Simulation summary

Compound & Space group & System & Functional & Remark & Result & expt. \\
\hline
D022 VPt$_3$ & - & -3% uniaxial strain parallel to [001] & MS2 & - & net magnetic moment μ 0.26 μB/atom & unstrained VPt3 (I4/mmm): saturation moment per atom = 0.025 μB (4.2 K, high-field magnetization to 150 kOe) \\
Fe$_7$Co$_3$PdNi$_3$ & P4mm & - & PET-OMat-S (machine-learned potential) & - & frequency of the lowest Γ-point optical mode (negative values denote imaginary frequencies) 49.06 cm^-1 & - \\
ZrAu2Al & P63/mmc & - & SOGGA & - & calculated band gap E$_g$ 0.00 eV & - \\
PbAl$_2$SnO$_6$ & Amm2 & - & HSE & - & formation energy from the elements -2.10 eV per atom & - \\
Hf5Fe4Au & P4/mmm & - & MACE-MPA-0 (machine-learned potential) & - & formation energy from the elements -0.34 eV per atom & - \\
SrCr$_2$NiF$_8$ & Cmmm & - & r²SCAN & - & net magnetic moment μ 0.75 μB/atom & - \\
Ag$_2$HgSiSeTe$_3$ & Cm & - & B3PW91 & - & calculated band gap E$_g$ 1.18 eV & - \\
Na$_4$AlGaF$_{10}$ & C2/m & [100], [010] shear strain component = +5.4% & HSE & - & calculated E$_g$ (direct) 8.251 eV; median optical excitation energy 18.14 eV & - \\
Pb$_2$FeSbO$_6$ & Fm$\bar{3}$m & - & r²SCAN & not the ground state & atomic volume 12.7 Å^3/atom & - \\
ScTiFe$_2$C & P4/mmm & - & LDA & without LO-TO splitting & top zone-centre optical mode 757 cm^-1 & - \\
Ba$_2$Cu$_2$HfS$_5$ & C2/m & - & HSE & - & atomic volume 22.4 Å^3/atom & - \\
KInP2S7 & C2 & - & GGA-PBEsol & doubtful & harmonic mean of the directional hole effective masses 1.066 m0 & - \\
ordered Hf$_{1.5}$Zr$_{2.5}$Zn & Amm2 & - & GGA-PBEsol & - & atomic volume 20.4 Å^3/atom & - \\
BaLaN & P4/nmm & - & vdW-DF3-opt1 & - & atomic volume 30.2 Å^3/atom & - \\
ordered Hf$_{0.75}$Ti$_{0.25}$O$_2$ & R$\bar{3}$m & under 16 GPa & HSE & - & atomic volume 9.7 Å^3/atom & - \\
Ca$_2$Sc$_3$S$_6$ & C2/m & - & LDA & doubtful: it includes the strain energy of another functional's geometry & formation energy from the elements -2.19 eV per atom & - \\
C12H14Cl2P2O8 & P-1 & - & rVV10 & - & bulk modulus B$_0$ 15 GPa & - \\
VReSe3Te & Pm & -3% biaxial strain in the (001) plane, other dimensions held & mTASK & - & density of states within about 0.2 eV of the Fermi energy 0.210 states/eV per atom & - \\
β-lithium orthotantalate & - & - & r²SCAN & - & atomic volume 9.3 Å^3/atom & volume = 9.43 Å³/atom (293 K, diffraction) \\
hexagonal-diamond germanium & - & - & LDA & - & atomic volume 22.3 Å^3/atom & Ge (Fd-3m): volume = 22.64 Å³/atom (298 K, diffraction) \\
RaCaScSbO$_6$ & F$\bar{4}$3m & - & HSE & - & formation energy from the elements -2.69 eV per atom & - \\
YTiF$_6$ & Fm$\bar{3}$m & (110) biaxial strain, ε = -0.5% & r²SCAN & doubtful: the run may have ended in a false, metastable or unconverged electronic or spin state & atomic volume 17.7 Å^3/atom & - \\
InB3N3P & Amm2 & at 6 GPa & vdW-DF3-opt2 & - & density of states within about 0.2 eV of the Fermi energy 0.323 states/eV per atom & - \\
Hf$_4$InC$_3$ & P6$_3$/mmc & - & PET-OMAD-S (machine-learned potential) & - & atomic volume 14.8 Å^3/atom & - \\
Co$_4$PdPt$_3$ & P$\bar{6}$m2 & - & rSCAN & - & net magnetic moment μ 1.16 μB/atom & - \\
SnGa4O7 & Pc & - & MACE-MPA-0+D3(BJ) (machine-learned potential) & - & modulus of rigidity (Hill average) 26.83 GPa; aggregate Young's modulus Y (VRH) 67.49 GPa; Poisson's ratio (Voigt–Reuss–Hill average) 0.258; polycrystalline P-wave velocity 4.085 km s⁻¹; shear sound speed (polycrystalline) 2.334 km s⁻¹; θ$_D$^el 318.0 K & - \\
Pt$_3$TeS$_3$Se$_2$ & P3m1 & - & r2SCAN+D3(BJ) & - & unit cell dimension a 3.699 Å; lattice parameter c 15.23 Å; crystal density 8.900 g cm⁻³; mean nearest-neighbor separation 2.472 Å & - \\
MgCd3Se2Te2 & Cmmm & - & r²SCAN & - & atomic volume 25.3 Å^3/atom & - \\
LaNiSn & P6$_3$/mmc & - & PET-OMat-S (machine-learned potential) & without LO-TO splitting & top zone-centre optical mode 188 cm^-1 & - \\
Pb$_3$Ge$_2$SSe$_4$ & R3m & - & r²SCAN & - & harmonic mean of the directional hole effective masses 0.177 m0 & - \\
PbMg2Cl6 & P-31m & - & PET-OMAD-S (machine-learned potential) & - & atomic volume 24.7 Å^3/atom & - \\
sulfur dioxide & P4$_2$/mnm & - & SevenNet-0 (machine-learned potential) & doubtful: it includes the strain energy of another functional's geometry & formation energy from the elements -0.04 eV per atom & - \\